Simulation summary

## La-Ta-Sn compound LaTa2Sn2 (#139)
PET-OMAD-S (machine-learned potential) results
C44: 71.15 GPa
νH: 0.329

## HfNiGeSi (P4/nmm)
r2SCAN+rVV10 results
remark: doubtful: it includes the strain energy of another functional's geometry
formation energy: -0.6 eV/atom

## CaTe (calcium telluride) (#166)
PET-OMAD-S+D3(BJ) (machine-learned potential) results
remark: doubtful: the cell is unstable against strain in DFT
C11: 44.48 GPa
C12: 44.34 GPa
C13: 3.59 GPa
C33: 21.24 GPa
C44: -3.46 GPa

## NaCdPS4 (#82)
WC results
CBM effective mass: 0.49 m0

## BaCaSnAs2 (barium calcium tin arsenide) (#36)
PET-MAD-S 1.6 (machine-learned potential) results
frequency of the lowest Γ-point optical mode (negative values denote imaginary frequencies): 36.34 cm^-1

## Ca-In compound Ca2In (#63)
r²SCAN results
remark: doubtful: the cell's symmetry or starting geometry may have kept it from a lower structure
cell length a: 3.856 Å
cell length b: 18.52 Å
c-axis lattice parameter: 5.550 Å
crystal density: 3.267 g/cm^3
average nearest-neighbor distance ⟨dNN⟩: 3.299 Å
shortest In–neighbor distance in the first coordination shell: 3.298 Å

## MgCdZn2Se4 (magnesium cadmium zinc selenide) (#121)
BEEF-vdW results
formation energy: -0.8 eV/atom

## VSe2 (vanadium selenide) (#136)
PBEsol+DMFT results
max. long-lived d moment (PM state): 0.581 μ_B
instantaneous d-shell moment (maximum over sites): 1.921 μ_B
quasiparticle mass enhancement factor m*/mb: 1.575

## Mg3PbH2 (Cmcm)
SevenNet-l3i5 (machine-learned potential) results
remark: doubtful: it relaxed to a cell whose proportions differ from the given one's by over 8%; without LO-TO splitting
highest optical phonon frequency at Γ: 1046 cm^-1

## chalcopyrite AgAlS2, shear strain of +3% between the [110] and [001] directions
DD-RSH-CAM results
remark: doubtful: differences from other cells or methods may come from unequal k-meshes, smearings or other settings
computed E_gap: 3.7 eV
lab value: unstrained AgAlS2 (chalcopyrite, I-42d): band gap 3.13 eV

## C11H13ClN2O (#2), +1.5% uniaxial deformation along [100]
B3PW91 results
computed E_gap: 4.6 eV

## Nb6AlPb (Pm-3)
PET-MAD-S 1.6 (machine-learned potential) results
formation energy: -0.1 eV/atom

## C2As2F12N2Te4 (#14), under 4 GPa pressure
r2SCAN+rVV10 results
CBM effective mass: 1.06 m0

## C26H10F2N4S2 (#2), under 4 GPa pressure
DFT-LDA results
CBM effective mass: 0.82 m0

## U-V compound UV2 (#227)
HSE results
computed E_gap: 0.0 eV

## Cr-Co-Cu compound Cr2Co3Cu (#123)
SevenNet-0 (machine-learned potential) results
bulk elastic modulus: 162 GPa

## In3Al2BP6 (#156), under 4.5 GPa pressure
HSE results
volume per atom: 20 Å³ per atom

## Ir-Fe compound Ir7Fe2 (#162)
GGA-PBEsol results
remark: not the ground state
crystal density: 20.00 g/cm^3
average nearest-neighbor distance ⟨dNN⟩: 2.617 Å
cell length a: 4.638 Å
c-axis lattice parameter: 6.495 Å
Fe-site bond length averaged over the 12 nearest neighbours: 2.647 Å

## Al4GaP5 (I-4), on the lattice of Al4GaAs5
r²SCAN results
C13: 30.01 GPa
C33: 103.6 GPa
C44: 58.86 GPa
νH: 0.156
polycrystalline longitudinal elastic wave velocity vl: 7.027 km/s
transverse elastic wave velocity in the polycrystal: 4.488 km/s

## Ti-Mo-Al compound Ti2MoAl3 (#65)
WC results
electronic density of states near the Fermi level (within about 0.2 eV): 0.684 states/eV per atom

## 4H-ZnS
PET-MAD-S 1.6 (machine-learned potential) results
volume per atom: 20 Å³ per atom
lab value: volume 19.81 Å³/atom (4-layer polytype, diffraction)

## Ba2CdH6 (barium cadmium hydride) (#139)
LDA (VWN) results
remark: doubtful
directionally averaged hole effective mass (harmonic mean): 0.257 m0

## MgMoO4 (magnesium molybdenum oxide) (#88)
r²SCAN results
C11: 196.9 GPa
C12: 89.58 GPa
C13: 79.32 GPa
C33: 116.2 GPa
C44: 14.02 GPa

## Y2Co4Si3P (#99), ferromagnetic (101) planes stacked antiferromagnetically
HSE results
computed E_gap: 0.0 eV

## PtPdGe2 (platinum palladium germanide) (#31), biaxially strained by +1.5% in the (001) plane
rev-vdW-DF2 results
electronic density of states near the Fermi level (within about 0.2 eV): 0.266 states/eV per atom

## TaNb2CN2 (#164)
TPSS results
volume per atom: 11 Å³ per atom

## In3Ga2BN6 (#156)
r2SCAN0 results
computed E_gap: 1.7 eV

## 2H-CuGaO2 (#194), +1% uniaxial deformation along [0001]
PBEsol+D3(BJ) results
remark: doubtful
directionally averaged hole effective mass (harmonic mean): 3.697 m0

## Mn-Ir-Ga compound Mn3Ir4Ga (#47)
GGA-PBEsol results
remark: doubtful
cell length a: 3.564 Å
cell length b: 3.849 Å
c-axis lattice parameter: 7.700 Å
crystal density: 15.77 g/cm^3
average nearest-neighbor distance ⟨dNN⟩: 2.590 Å
shortest Ga–neighbor distance in the first coordination shell: 2.623 Å

## Hf2TaMoGe2 (hafnium tantalum molybdenum germanide) (#26)
r²SCAN results
volume per atom: 18 Å³ per atom

## TaNbS5 (tantalum niobium sulfide) (#129)
MACE-MPA-0 (machine-learned potential) results
remark: doubtful: it relaxed to a cell whose proportions differ from the given one's by over 8%
modulus of rigidity (Hill average): 14.40 GPa
modulus of elasticity (Hill average): 38.10 GPa
C11: 65.39 GPa
C12: 32.48 GPa
C13: 22.69 GPa
C33: 45.00 GPa

## Sc-Zn-In compound Sc3Zn2In (#123)
BEEF-vdW results
formation energy: -0.4 eV/atom